Relaxed structures from a DFT study of I on Ge's site in GeSi (F-43m)

They can include metastable forms and reference structures, such as a clean host or a free molecule. Learned potentials proposed many of the starting structures, and made any amorphous part.

A periodic cell (Ge26ISi27, charge -2, net moment 1 μB), relaxed in HSE06 with forces of up to 0.11 eV/Å left:
54
Lattice="-8.3202 0 8.3202 0 8.3202 8.3202 -8.3202 8.3202 0" pbc="T T T"
Ge -2.814 0.086 2.834
Ge -5.55 2.835 2.765
Ge -8.348 5.441 2.934
Si -6.941 7.016 4.095
Si -4.154 4.24 4.163
Si -9.682 9.79 4.16
Ge -5.48 0.083 5.504
Ge -5.521 5.674 5.529
Ge -8.323 8.351 5.537
Ge -2.754 2.845 5.567
Ge -11.081 5.533 5.557
Ge -8.306 2.745 5.679
Si -6.885 4.25 6.901
Si -9.704 6.964 6.934
Si -4.085 7.023 6.938
Si -6.917 9.738 6.928
Si -12.478 9.789 6.958
Si -9.676 12.563 6.96
Ge -10.958 2.745 8.328
Ge -5.645 2.767 8.336
Ge -13.706 5.439 8.293
Ge -8.309 5.572 8.329
Ge -11.101 8.35 8.317
Ge -5.523 8.351 8.331
Ge -8.316 11.113 8.324
Ge -2.914 5.459 8.352
I -8.286 15.312 8.358
Si -15.652 9.691 9.305
Si -12.545 7.017 9.698
Si -6.915 6.967 9.721
Si -9.709 9.736 9.723
Si -4.142 9.781 9.696
Si -12.553 12.393 9.731
Si -6.947 12.551 9.692
Si -9.738 4.251 9.753
Si -10.107 14.917 10.12
Ge -14.062 8.492 10.896
Ge -8.303 2.768 10.993
Ge -11.109 5.674 11.117
Ge -8.304 8.351 11.116
Ge -11.132 11.044 11.147
Ge -13.856 13.863 11.102
Si -15.226 12.395 12.407
Si -12.48 9.556 12.478
Si -6.937 9.78 12.496
Si -12.465 15.273 12.49
Si -9.699 7.023 12.553
Si -9.714 12.373 12.586
Ge -8.281 5.464 13.723
Ge -13.811 11.044 13.827
Ge -10.895 8.502 14.064
Si -14.845 14.927 14.862
Si -12.373 12.373 15.246
Si -9.262 9.65 15.696

A periodic cell (Ge26ISi27, charge +1, net moment 2 μB), relaxed in HSE06 with forces of up to 0.10 eV/Å left:
54
Lattice="-8.3202 0 8.3202 0 8.3202 8.3202 -8.3202 8.3202 0" pbc="T T T"
Ge -2.781 2.797 0.048
Ge -5.493 5.509 0.032
Ge -2.813 0.041 2.833
Ge -5.539 2.782 2.782
Ge -0.024 2.804 2.794
Ge -8.291 5.509 2.822
Ge -2.771 5.554 2.783
Ge -5.541 8.287 2.778
Si -4.151 4.171 4.167
Si -6.939 6.95 4.178
Si -9.697 9.723 4.181
Ge -5.487 0.043 5.509
Ge -8.274 2.796 5.54
Ge -5.539 5.553 5.545
Ge -2.812 8.294 5.51
Ge -5.554 11.085 5.538
Ge -8.321 8.327 5.56
Ge -11.077 11.114 5.558
Si -6.93 4.199 6.945
Si -9.712 6.942 6.927
Si -4.17 6.949 6.949
Si -12.453 9.725 6.94
Si -6.932 9.721 6.934
Si -9.688 12.508 6.952
I -0.13 8.088 8.209
Ge -5.523 2.808 8.289
Ge -2.811 5.519 8.311
Ge -8.321 5.571 8.32
Ge -11.08 8.326 8.318
Ge -5.56 8.324 8.322
Ge -8.321 11.091 8.319
Si -9.693 4.197 9.711
Si -12.459 6.949 9.703
Si -6.928 6.942 9.712
Si -9.707 9.721 9.708
Si -4.178 9.705 9.71
Si -12.496 12.476 9.71
Si -6.936 12.475 9.702
Si -15.056 9.942 9.894
Si -9.946 15.063 9.954
Ge -5.555 5.537 11.088
Ge -8.319 8.325 11.081
Ge -11.104 11.085 11.085
Si -9.69 6.95 12.474
Si -12.496 9.713 12.465
Si -6.931 9.705 12.464
Si -15.251 12.476 12.469
Si -9.722 12.463 12.488
Si -12.487 15.246 12.477
Ge -8.326 5.523 13.834
Ge -11.093 13.864 13.868
Si -14.997 15.063 15.02
Si -9.877 9.878 15.087
Si -12.471 12.463 15.24

A periodic cell (Ge26ISi27, charge +1), relaxed in HSE06:
54
Lattice="-8.3202 0 8.3202 0 8.3202 8.3202 -8.3202 8.3202 0" pbc="T T T"
Ge -2.786 2.783 0.035
I -8.254 8.27 0.068
Ge -2.833 0.047 2.819
Ge -0.026 2.808 2.807
Ge -8.316 5.528 2.801
Ge -2.78 5.537 2.769
Ge -5.521 8.269 2.8
Si -4.165 4.158 4.154
Si -6.954 6.939 4.178
Si -9.712 9.715 4.173
Ge -5.502 0.047 5.488
Ge -8.287 2.783 5.532
Ge -2.77 2.787 5.55
Ge -5.551 5.536 5.539
Ge -0.013 5.518 5.506
Ge -2.788 8.254 5.534
Ge -8.329 8.328 5.557
Ge -5.544 11.088 5.554
Si -6.94 4.183 6.94
Si -9.714 6.937 6.925
Si -4.188 6.928 6.946
Si -12.466 9.716 6.928
Si -6.937 9.718 6.932
Si -9.704 12.499 6.937
Ge -5.512 2.81 8.291
Ge -13.835 5.526 8.326
Ge -2.817 5.516 8.306
Ge -8.322 5.564 8.318
Ge -11.083 8.327 8.31
Ge -5.562 8.324 8.32
Ge -8.326 11.097 8.315
Si -9.698 4.183 9.701
Si -12.461 6.939 9.688
Si -6.929 6.937 9.71
Si -9.709 9.717 9.703
Si -4.188 9.717 9.705
Si -12.479 12.484 9.726
Si -6.95 12.503 9.689
Si -15.069 9.917 9.887
Si -10.019 15.053 9.984
Ge -5.545 5.552 11.096
Ge -8.32 8.323 11.077
Ge -11.087 11.09 11.096
Ge -5.564 11.112 11.078
Si -9.694 6.929 12.453
Si -12.472 9.718 12.488
Si -6.936 9.715 12.453
Si -15.234 12.483 12.483
Si -9.713 12.481 12.487
Si -12.481 15.255 12.48
Ge -11.096 13.865 13.864
Si -14.974 15.055 14.948
Si -9.828 9.827 15.133
Si -12.471 12.479 15.247

A periodic cell (Ge26ISi27, charge -1, net moment 2 μB), relaxed in HSE06:
54
Lattice="-8.3202 0 8.3202 0 8.3202 8.3202 -8.3202 8.3202 0" pbc="T T T"
Ge -2.762 2.745 0.054
Ge -5.532 2.798 2.76
Ge -11.114 8.335 2.822
Si -6.93 6.938 4.133
Si -4.133 4.174 4.159
Si -9.677 9.721 4.161
Ge -8.241 2.741 5.534
Ge -5.529 5.559 5.537
Ge -13.789 8.337 5.498
Ge -8.304 8.311 5.543
Ge -2.77 8.275 5.524
Ge -11.05 11.116 5.557
Si -6.914 4.167 6.91
Si -9.701 6.924 6.91
Si -4.148 6.939 6.936
Si -12.447 9.724 6.93
Si -6.919 9.717 6.921
Si -9.662 12.525 6.949
I -0.293 8.094 8.022
Ge -5.54 2.774 8.305
Ge -8.307 5.538 8.303
Ge -11.07 8.312 8.306
Ge -5.542 8.315 8.321
Ge -8.299 11.091 8.314
Ge -11.124 13.83 8.327
Si -9.7 4.168 9.697
Si -12.476 6.938 9.682
Si -6.911 6.914 9.705
Si -9.692 9.716 9.694
Si -4.163 9.704 9.724
Si -12.475 12.439 9.705
Si -6.931 12.521 9.682
Si -15.172 9.792 9.753
Si -9.879 15.135 9.873
Ge -8.305 2.773 11.069
Ge -11.074 5.559 11.083
Ge -13.866 8.308 11.066
Ge -8.292 8.319 11.073
Ge -11.077 11.062 11.104
Ge -13.84 13.839 11.094
Ge -8.313 13.845 11.097
Si -9.677 6.941 12.465
Si -12.467 9.662 12.467
Si -6.887 9.706 12.45
Si -15.228 12.441 12.46
Si -9.666 12.428 12.498
Si -12.441 15.231 12.493
Ge -16.605 13.835 13.809
Ge -13.829 11.064 13.858
Ge -11.065 13.808 13.867
Si -10.434 10.468 14.503
Si -15.063 15.147 15.059
Si -12.437 12.434 15.268
Ge -13.84 13.85 16.619

A periodic cell (Ge26ISi27, charge -1), relaxed in HSE06:
54
Lattice="-8.3202 0 8.3202 0 8.3202 8.3202 -8.3202 8.3202 0" pbc="T T T"
Ge -2.766 2.754 0.058
Ge -5.535 2.799 2.758
Ge -11.121 8.343 2.846
Si -6.925 6.942 4.13
Si -4.138 4.181 4.153
Si -9.674 9.727 4.173
Ge -8.236 2.753 5.53
Ge -5.532 5.559 5.537
Ge -13.764 8.344 5.49
Ge -8.301 8.309 5.542
Ge -2.777 8.28 5.518
Ge -11.056 11.127 5.553
Si -6.904 4.162 6.919
Si -9.697 6.926 6.915
Si -4.15 6.939 6.935
Si -12.436 9.729 6.935
Si -6.921 9.715 6.924
Si -9.668 12.53 6.944
I -0.339 8 7.968
Ge -8.306 5.534 8.305
Ge -11.07 8.309 8.311
Ge -5.539 8.318 8.323
Ge -13.854 11.083 8.319
Ge -8.3 11.1 8.312
Ge -11.134 13.836 8.336
Si -9.693 4.162 9.707
Si -12.481 6.943 9.687
Si -6.911 6.916 9.701
Si -9.688 9.715 9.692
Si -4.16 9.705 9.73
Si -15.221 9.754 9.708
Si -12.472 12.442 9.719
Si -6.929 12.528 9.683
Si -9.903 15.133 9.894
Ge -11.074 5.561 11.079
Ge -13.875 8.324 11.058
Ge -8.288 8.319 11.075
Ge -16.611 11.084 11.075
Ge -11.069 11.063 11.106
Ge -8.315 13.85 11.1
Ge -13.838 13.85 11.095
Si -9.678 6.941 12.464
Si -12.471 9.67 12.463
Si -6.881 9.706 12.454
Si -15.215 12.446 12.464
Si -9.668 12.435 12.498
Si -12.436 15.226 12.495
Ge -16.597 13.842 13.802
Ge -13.828 11.065 13.864
Ge -11.061 13.811 13.872
Si -10.419 10.462 14.516
Si -15.041 15.143 15.033
Si -12.437 12.439 15.266
Ge -13.836 13.854 16.616

A periodic cell (Ge26ISi27, net moment 3 μB), relaxed in HSE06:
54
Lattice="-8.3202 0 8.3202 0 8.3202 8.3202 -8.3202 8.3202 0" pbc="T T T"
Ge -2.79 2.8 0.051
Ge -5.543 2.804 2.75
Ge -2.808 0.035 2.824
Si -4.141 4.173 4.15
Si -6.94 6.944 4.137
Si -9.686 9.726 4.165
Ge -5.466 0.035 5.483
Ge -8.239 2.795 5.507
Ge -5.535 5.559 5.525
Ge -8.311 8.317 5.538
Ge -2.81 8.264 5.484
Ge -11.057 11.126 5.551
Si -6.911 4.186 6.925
Si -9.701 6.932 6.91
Si -4.16 6.934 6.938
Si -12.444 9.728 6.922
Si -6.926 9.718 6.915
Si -9.665 12.523 6.945
I -0.18 8.006 8.131
Ge -5.528 2.784 8.291
Ge -8.308 5.557 8.304
Ge -11.074 8.317 8.299
Ge -5.549 8.321 8.308
Ge -8.309 11.09 8.307
Ge -11.128 13.826 8.316
Si -9.688 4.186 9.7
Si -12.474 6.945 9.674
Si -6.911 6.928 9.7
Si -9.698 9.716 9.688
Si -4.174 9.707 9.708
Si -12.485 12.451 9.7
Si -6.943 12.514 9.67
Si -15.146 9.842 9.779
Si -9.924 15.111 9.903
Ge -8.318 2.782 11.08
Ge -11.087 5.56 11.076
Ge -13.876 8.303 11.057
Ge -8.302 8.321 11.063
Ge -11.089 11.067 11.088
Ge -13.851 13.846 11.085
Ge -8.316 13.843 11.102
Si -12.492 9.673 12.44
Si -6.903 9.705 12.439
Si -9.676 6.938 12.451
Si -15.234 12.451 12.451
Si -9.692 12.454 12.473
Si -12.454 15.237 12.477
Ge -8.297 5.512 13.805
Ge -13.845 11.066 13.845
Ge -11.072 13.831 13.862
Si -10.147 10.168 14.787
Si -15.035 15.123 15.015
Si -12.466 12.459 15.242
Ge -13.836 13.849 16.618

A periodic cell (Ge26ISi27, net moment 1 μB), relaxed in HSE06 with forces of up to 0.11 eV/Å left:
54
Lattice="-8.3202 0 8.3202 0 8.3202 8.3202 -8.3202 8.3202 0" pbc="T T T"
Ge -2.789 2.798 0.058
Ge -5.538 2.786 2.755
Ge -8.298 5.529 2.78
Ge -11.115 8.342 2.834
Si -4.148 4.176 4.144
Si -6.93 6.948 4.141
Si -9.682 9.729 4.167
Ge -8.235 2.797 5.504
Ge -2.749 2.805 5.541
Ge -5.535 5.558 5.529
Ge -13.779 8.341 5.498
Ge -8.31 8.318 5.541
Ge -2.812 8.273 5.482
Si -6.904 4.183 6.928
Si -9.704 6.929 6.908
Si -4.158 6.939 6.936
Si -12.443 9.729 6.928
Si -6.921 9.715 6.92
Si -9.679 12.52 6.932
I -0.326 8.054 7.982
Ge -5.531 2.776 8.304
Ge -13.831 5.531 8.313
Ge -2.812 5.517 8.321
Ge -8.309 5.553 8.302
Ge -11.071 8.318 8.302
Ge -5.541 8.325 8.318
Ge -8.311 11.095 8.303
Si -9.684 4.184 9.707
Si -12.47 6.949 9.683
Si -6.914 6.929 9.697
Si -9.692 9.713 9.693
Si -4.158 9.703 9.723
Si -15.198 9.8 9.731
Si -12.478 12.459 9.71
Si -6.93 12.5 9.68
Si -9.921 15.097 9.913
Ge -8.306 2.777 11.08
Ge -11.082 5.559 11.078
Ge -13.884 8.312 11.05
Ge -8.293 8.324 11.071
Ge -11.078 11.074 11.092
Ge -13.852 13.855 11.082
Si -12.492 9.685 12.441
Si -9.677 6.941 12.455
Si -6.889 9.702 12.455
Si -15.224 12.461 12.459
Si -9.675 12.459 12.469
Si -12.456 15.229 12.478
Ge -8.29 5.524 13.804
Ge -13.841 11.074 13.855
Ge -11.072 13.823 13.86
Si -10.139 10.168 14.796
Si -15.02 15.104 15.02
Si -12.464 12.46 15.257

A periodic cell (Ge26ISi27, charge +3), relaxed in DD-RSH-CAM:
54
Lattice="-8.3202 0 8.3202 0 8.3202 8.3202 -8.3202 8.3202 0" pbc="T T T"
Ge -2.821 2.823 0.036
Ge -5.518 5.515 0.079
Ge -2.792 0.03 2.796
Ge -0.04 2.815 2.82
Ge -8.235 5.513 2.806
Ge -2.774 5.499 2.781
Ge -5.494 8.231 2.828
Si -4.156 4.129 4.164
Si -6.927 6.929 4.22
Si -9.691 9.689 4.184
Ge -5.526 0.031 5.522
Ge -8.281 2.824 5.494
Ge -5.535 5.499 5.549
Ge -0.072 5.515 5.519
Ge -2.828 8.238 5.491
Ge -11.102 11.061 5.543
Ge -11.088 5.576 5.553
Ge -8.312 8.32 5.57
Ge -5.561 11.101 5.558
Si -9.704 6.95 6.939
Si -4.205 6.934 6.937
Si -6.934 9.717 6.936
Si -9.71 12.433 6.932
Si -6.952 4.182 6.954
Si -12.465 9.69 6.951
I -8.325 0.128 8.301
Ge -5.503 2.818 8.287
Ge -2.797 5.518 8.253
Ge -8.321 5.572 8.319
Ge -11.075 8.322 8.326
Ge -5.565 8.322 8.315
Ge -8.319 11.079 8.322
Si -9.686 4.182 9.688
Si -12.425 6.93 9.711
Si -6.939 6.95 9.701
Si -9.707 9.718 9.704
Si -4.174 9.69 9.691
Si -6.923 12.427 9.715
Si -12.471 12.513 9.732
Si -9.879 15.035 9.898
Si -15.014 9.91 9.951
Ge -5.557 5.572 11.084
Ge -8.328 8.322 11.071
Ge -11.084 11.102 11.077
Ge -5.53 11.06 11.107
Si -9.705 6.933 12.43
Si -6.949 9.691 12.459
Si -12.483 9.761 12.477
Si -15.228 12.509 12.49
Si -9.74 12.514 12.465
Si -12.482 15.248 12.477
Si -9.954 9.928 15.001
Si -15.073 15.043 15.077
Si -12.496 12.514 15.223

A periodic cell (Ge26ISi27, charge +2, net moment 1 μB), relaxed in DD-RSH-CAM:
54
Lattice="-8.3202 0 8.3202 0 8.3202 8.3202 -8.3202 8.3202 0" pbc="T T T"
Ge -2.809 2.807 0.033
Ge -5.518 5.52 0.041
Ge -2.815 0.04 2.814
Ge -0.033 2.808 2.811
Ge -8.277 5.52 2.803
Ge -2.775 5.519 2.778
Ge -5.511 8.254 2.81
Si -4.157 4.143 4.163
Si -6.937 6.932 4.194
Si -9.698 9.701 4.18
Ge -5.508 0.041 5.504
Ge -8.286 2.806 5.51
Ge -5.541 5.519 5.546
Ge -0.039 5.519 5.516
Ge -11.092 5.561 5.548
Ge -2.806 8.254 5.513
Ge -8.317 8.319 5.563
Ge -11.09 11.084 5.551
Ge -5.556 11.096 5.555
Si -6.946 4.181 6.946
Si -9.709 6.943 6.932
Si -4.19 6.933 6.941
Si -12.462 9.702 6.942
Si -6.934 9.715 6.935
Si -9.702 12.468 6.939
I -8.313 0.042 8.327
Ge -5.51 2.809 8.288
Ge -2.803 5.518 8.283
Ge -8.321 5.566 8.319
Ge -11.08 8.32 8.323
Ge -5.561 8.32 8.318
Ge -8.319 11.085 8.321
Si -9.694 4.181 9.694
Si -12.448 6.932 9.702
Si -6.934 6.944 9.706
Si -9.706 9.715 9.704
Si -4.179 9.703 9.698
Si -12.478 12.497 9.723
Si -6.935 12.467 9.704
Si -15.054 9.903 9.906
Si -9.952 15.049 9.95
Ge -5.552 5.56 11.089
Ge -8.323 8.32 11.077
Ge -11.086 11.096 11.084
Ge -5.545 11.086 11.094
Si -9.7 6.933 12.448
Si -12.479 9.741 12.481
Si -6.942 9.703 12.458
Si -15.237 12.497 12.483
Si -9.725 12.498 12.475
Si -12.483 15.252 12.478
Si -15.013 15.051 15.008
Si -9.891 9.887 15.069
Si -12.485 12.498 15.235

A periodic cell (Ge26ISi27, charge +1), relaxed in DD-RSH-CAM:
54
Lattice="-8.3202 0 8.3202 0 8.3202 8.3202 -8.3202 8.3202 0" pbc="T T T"
Ge -2.783 2.774 0.043
Ge -5.509 5.508 0.02
I -8.238 8.304 0.085
Ge -2.816 0.021 2.814
Ge -0.024 2.805 2.819
Ge -8.3 5.511 2.809
Ge -2.776 5.521 2.776
Ge -5.503 8.264 2.817
Si -4.158 4.141 4.163
Si -6.94 6.927 4.18
Si -9.705 9.697 4.172
Ge -5.509 0.022 5.505
Ge -8.278 2.775 5.536
Ge -5.544 5.522 5.545
Ge -0.02 5.51 5.522
Ge -2.777 8.247 5.543
Ge -11.089 5.539 5.551
Ge -8.32 8.312 5.558
Ge -11.087 11.078 5.552
Ge -5.546 11.079 5.561
Si -6.936 4.175 6.947
Si -9.709 6.932 6.932
Si -4.179 6.917 6.947
Si -12.468 9.698 6.935
Si -6.934 9.702 6.939
Si -9.702 12.473 6.939
Ge -5.5 2.808 8.294
Ge -2.799 5.509 8.3
Ge -8.316 5.558 8.324
Ge -11.084 8.313 8.32
Ge -5.554 8.309 8.324
Ge -8.317 11.084 8.323
Si -9.692 4.174 9.705
Si -12.46 6.927 9.7
Si -6.924 6.931 9.716
Si -9.702 9.703 9.706
Si -4.176 9.698 9.711
Si -12.467 12.483 9.725
Si -6.936 12.482 9.703
Si -15.016 9.957 9.94
Si -9.985 15.036 9.966
Ge -8.318 8.309 11.085
Ge -11.08 11.081 11.094
Ge -5.552 11.088 11.089
Ge -13.862 13.862 11.1
Si -9.693 6.917 12.461
Si -12.459 9.717 12.501
Si -6.931 9.697 12.464
Si -15.236 12.482 12.495
Si -9.71 12.471 12.492
Si -12.476 15.244 12.487
Si -14.994 15.039 14.981
Si -9.822 9.823 15.139
Si -12.466 12.469 15.25

A periodic cell (Ge26ISi27, net moment 1 μB), relaxed in DD-RSH-CAM:
54
Lattice="-8.3202 0 8.3202 0 8.3202 8.3202 -8.3202 8.3202 0" pbc="T T T"
Ge -2.784 2.755 0.046
Ge -2.814 0.011 2.812
Ge -5.54 2.781 2.759
Ge -0.008 2.773 2.764
Ge -5.511 8.258 2.783
Si -4.144 4.159 4.149
Si -6.933 6.918 4.147
Si -9.692 9.698 4.159
Ge -5.483 0.012 5.484
Ge -8.252 2.758 5.511
Ge -5.531 5.535 5.536
Ge -8.306 8.303 5.537
Ge -2.751 8.257 5.543
Ge -11.074 11.093 5.538
Ge -5.516 11.057 5.552
Si -6.929 4.163 6.912
Si -9.704 6.927 6.908
Si -4.164 6.933 6.925
Si -12.452 9.7 6.922
Si -6.932 9.706 6.921
Si -9.687 12.489 6.929
Ge -5.524 2.777 8.285
Ge -8.314 5.541 8.299
Ge -2.804 5.517 8.3
Ge -11.074 8.303 8.306
Ge -5.549 8.312 8.313
Ge -8.305 11.089 8.308
Ge -5.53 13.846 8.316
Si -9.701 4.163 9.683
Si -12.462 6.919 9.681
Si -6.919 6.916 9.694
Si -9.693 9.706 9.682
Si -4.174 9.701 9.713
Si -12.459 12.45 9.719
Si -6.931 12.503 9.685
Si -15.12 9.784 9.805
Si -9.892 15.125 9.88
Ge -11.075 5.534 11.083
Ge -8.3 8.312 11.065
Ge -11.061 11.059 11.097
Ge -13.849 13.849 11.083
Ge -8.301 13.851 11.081
Si -6.904 9.699 12.445
Si -9.688 6.934 12.451
Si -12.449 9.682 12.482
Si -15.213 12.45 12.474
Si -9.675 12.454 12.477
Si -12.45 15.216 12.485
Ge -8.315 5.517 13.813
Ge -11.066 13.817 13.865
Si -10.453 10.488 14.484
Si -15.055 15.129 15.056
Si -12.453 12.453 15.254
I -8.397 8.383 16.491

A periodic cell (Ge26ISi27, charge -1), relaxed in DD-RSH-CAM:
54
Lattice="-8.3202 0 8.3202 0 8.3202 8.3202 -8.3202 8.3202 0" pbc="T T T"
Ge -2.794 2.767 0.043
Ge -0.082 2.763 2.764
Si -4.159 4.17 4.134
Si -6.934 6.945 4.114
Si -9.737 9.674 4.137
Ge -2.786 2.746 5.506
Ge -8.249 2.767 5.501
Ge -5.537 5.57 5.512
Ge -8.326 8.3 5.523
Ge -5.525 11.017 5.511
Ge -8.327 13.809 5.515
Ge -2.728 8.263 5.564
Si -6.917 4.183 6.888
Si -9.716 6.914 6.898
Si -4.138 6.926 6.923
Si -12.477 9.675 6.876
Si -6.938 9.696 6.912
Si -9.706 12.461 6.907
Ge -5.527 2.764 8.212
I -8.32 0.125 8.293
Ge -8.318 5.536 8.296
Ge -11.091 8.301 8.287
Ge -5.548 8.297 8.299
Ge -8.317 11.072 8.296
Ge -11.094 13.812 8.289
Ge -5.54 13.832 8.319
Si -9.727 4.183 9.694
Si -12.499 6.945 9.678
Si -6.92 6.913 9.693
Si -9.7 9.696 9.675
Si -4.164 9.68 9.702
Si -12.489 12.414 9.688
Si -6.928 12.464 9.683
Si -9.767 15.124 9.746
Si -14.552 10.471 10.38
Ge -13.889 8.296 11.044
Ge -11.102 5.57 11.075
Ge -8.315 8.297 11.064
Ge -11.101 11.017 11.088
Ge -5.532 11.067 11.082
Ge -13.878 13.795 11.055
Ge -8.29 13.828 11.075
Ge -11.113 16.589 11.081
Si -6.912 9.68 12.448
Si -15.244 12.411 12.441
Si -9.69 6.926 12.475
Si -12.456 9.599 12.476
Si -9.701 12.433 12.452
Si -12.48 15.174 12.453
Ge -13.853 16.59 13.819
Ge -11.079 13.798 13.854
Si -10.436 10.465 14.498
Si -12.483 12.435 15.23
Si -15.19 15.125 15.163

A periodic cell (Ge26ISi27, charge -3), relaxed in DD-RSH-CAM:
54
Lattice="-8.3202 0 8.3202 0 8.3202 8.3202 -8.3202 8.3202 0" pbc="T T T"
Ge -2.672 2.696 0.031
Ge -0.043 2.692 2.659
Ge -5.584 2.862 2.751
Si -6.956 7.035 4.082
Si -9.771 9.749 4.148
Si -4.18 4.254 4.158
Ge -5.548 5.689 5.526
Ge -8.352 8.363 5.527
Ge -5.58 0.223 5.567
Ge -2.773 2.868 5.568
Ge -8.382 2.794 5.674
Si -6.92 4.266 6.907
Si -9.735 6.974 6.923
Si -4.105 7.031 6.939
Si -6.943 9.738 6.929
Si -9.692 12.585 6.944
Si -12.501 9.858 6.979
I -8.135 15.268 8.105
Ge -13.73 5.459 8.275
Ge -8.352 5.581 8.333
Ge -11.133 8.368 8.307
Ge -5.545 8.359 8.338
Ge -8.333 11.134 8.314
Ge -5.686 2.795 8.375
Ge -2.853 5.531 8.363
Si -15.684 9.623 9.288
Si -12.574 7.032 9.693
Si -6.942 6.968 9.72
Si -9.728 9.755 9.709
Si -12.542 12.455 9.704
Si -6.961 12.582 9.673
Si -9.763 4.228 9.751
Si -4.162 9.746 9.753
Si -9.908 15.212 9.895
Ge -14.07 8.53 10.899
Ge -5.592 5.513 11.097
Ge -11.127 5.68 11.103
Ge -8.326 8.367 11.112
Ge -11.148 11.078 11.131
Ge -8.378 13.851 11.161
Ge -11.241 16.606 11.231
Si -15.293 12.341 12.361
Si -9.717 7.032 12.55
Si -12.493 9.586 12.482
Si -6.997 9.851 12.483
Si -9.72 12.451 12.525
Si -12.678 15.182 12.66
Ge -8.297 5.457 13.707
Ge -13.841 11.059 13.831
Ge -11.107 13.835 13.893
Ge -10.922 8.522 14.054
Si -14.51 14.678 14.481
Si -12.371 12.343 15.281
Si -9.308 9.618 15.673

A periodic cell (Ge26ISi27, charge -2, net moment 1 μB), relaxed in DD-RSH-CAM with forces of up to 0.13 eV/Å left:
54
Lattice="-8.3202 0 8.3202 0 8.3202 8.3202 -8.3202 8.3202 0" pbc="T T T"
Ge -2.813 0.093 2.833
Ge -5.551 2.835 2.764
Ge -8.347 5.439 2.936
Si -6.939 7.02 4.091
Si -4.154 4.24 4.163
Si -9.679 9.794 4.161
Ge -5.481 0.09 5.505
Ge -5.519 5.678 5.527
Ge -8.322 8.351 5.537
Ge -2.753 2.846 5.568
Ge -11.082 5.534 5.556
Ge -8.31 2.74 5.686
Si -6.883 4.251 6.899
Si -9.704 6.964 6.934
Si -4.081 7.028 6.936
Si -6.917 9.739 6.928
Si -12.477 9.793 6.962
Si -9.676 12.567 6.96
Ge -10.95 2.739 8.324
Ge -5.652 2.762 8.34
Ge -13.704 5.438 8.294
Ge -8.309 5.569 8.329
Ge -11.101 8.35 8.318
Ge -5.523 8.351 8.33
Ge -8.316 11.114 8.323
Ge -2.916 5.459 8.351
I -8.287 15.306 8.358
Si -15.66 9.678 9.297
Si -12.549 7.021 9.7
Si -6.916 6.967 9.721
Si -9.709 9.738 9.723
Si -4.143 9.785 9.692
Si -12.554 12.391 9.733
Si -6.948 12.553 9.691
Si -9.74 4.252 9.755
Si -10.11 14.916 10.124
Ge -14.068 8.499 10.891
Ge -8.299 2.764 10.987
Ge -11.111 5.678 11.119
Ge -8.306 8.351 11.116
Ge -11.134 11.04 11.149
Ge -13.854 13.864 11.104
Si -15.224 12.392 12.405
Si -12.48 9.548 12.478
Si -6.941 9.784 12.495
Si -12.465 15.279 12.49
Si -9.701 7.028 12.556
Si -9.716 12.369 12.588
Ge -8.283 5.464 13.722
Ge -13.809 11.041 13.825
Ge -10.889 8.51 14.069
Si -14.841 14.925 14.859
Si -12.371 12.37 15.245
Si -9.255 9.636 15.703

A periodic cell (Ge26ISi27, charge +1, net moment 2 μB), relaxed in DD-RSH-CAM:
54
Lattice="-8.3202 0 8.3202 0 8.3202 8.3202 -8.3202 8.3202 0" pbc="T T T"
Ge -5.493 5.508 0.035
Ge -2.781 2.797 0.05
Ge -2.812 0.042 2.83
Ge -5.539 2.78 2.782
Ge -0.029 2.803 2.791
Ge -8.287 5.508 2.822
Ge -2.772 5.553 2.784
Ge -5.543 8.282 2.777
Si -4.151 4.17 4.167
Si -6.94 6.949 4.18
Si -9.697 9.722 4.182
Ge -5.49 0.044 5.51
Ge -8.272 2.796 5.54
Ge -0.009 5.524 5.513
Ge -5.537 5.552 5.545
Ge -2.811 8.293 5.511
Ge -5.554 11.084 5.538
Ge -8.321 8.327 5.562
Ge -11.076 11.114 5.558
Si -6.932 4.202 6.944
Si -9.713 6.942 6.926
Si -4.171 6.95 6.948
Si -12.452 9.724 6.94
Si -6.932 9.722 6.935
Si -9.688 12.508 6.952
I -8.432 16.422 8.224
Ge -5.527 2.805 8.284
Ge -2.812 5.519 8.308
Ge -8.321 5.574 8.32
Ge -11.078 8.326 8.318
Ge -5.561 8.324 8.322
Ge -8.322 11.091 8.319
Si -9.694 4.2 9.71
Si -12.457 6.949 9.702
Si -6.928 6.943 9.713
Si -9.706 9.722 9.708
Si -4.179 9.706 9.709
Si -12.498 12.474 9.709
Si -6.936 12.474 9.703
Si -15.061 9.936 9.89
Si -9.941 15.063 9.951
Ge -5.555 5.536 11.088
Ge -8.319 8.325 11.08
Ge -11.104 11.084 11.085
Si -9.691 6.952 12.472
Si -12.498 9.712 12.464
Si -6.932 9.705 12.463
Si -15.251 12.475 12.468
Si -9.723 12.463 12.488
Si -12.487 15.246 12.477
Ge -11.093 13.863 13.868
Si -15 15.063 15.025
Si -9.876 9.88 15.088
Si -12.471 12.463 15.24
